Calculated properties

Compound  Space group  experiment  Method  Volume [Å³/atom]
mercury beryllium bromide (HgBe<sub>3</sub>Br<sub>8</sub>)  Cc  -  DFT (r2SCAN)  58.5
petříčekite (copper diselenide)  -  volume 20.40 Å³/atom (diffraction)  vdW-DF-cx  19.2